CrCl3 (Pm-3m) | r2SCAN (remark: not the ground state) | volume: 26.0 Å³ per atom; vs expt.: CrCl3 (P3212): volume 22.60 Å³/atom (diffraction)
Sn₃As₄ (P4̄3m, cubic), external pressure of 3 GPa | PBEsol+D3 | volume: 24.9 Å³ per atom
PdSn₃ (Pmmn, orthorhombic), (001) in-plane biaxial strain of +1% | MACE-MPA-0 (machine-learned potential) | volume: 24.1 Å³ per atom; vs expt.: unstrained PdSn3 (Cmce): volume 22.60 Å³/atom (diffraction)
RuCo₃GeSi₃ (R3, rhombohedral) | PBEsol | volume: 11.5 Å³ per atom
URhGa₅ (P4/mmm, tetragonal) | MACE-MPA-0 (machine-learned potential) | volume: 18.4 Å³ per atom
TaNbRu₂Co₂ (Imm2, orthorhombic) | r2SCAN | volume: 13.9 Å³ per atom
B₂AsSb (Aem2, orthorhombic) | MACE-MPA-0 (machine-learned potential) | volume: 16.0 Å³ per atom
V₃Ta₂Al (P4/mmm, tetragonal) | PBEsol | volume: 14.9 Å³ per atom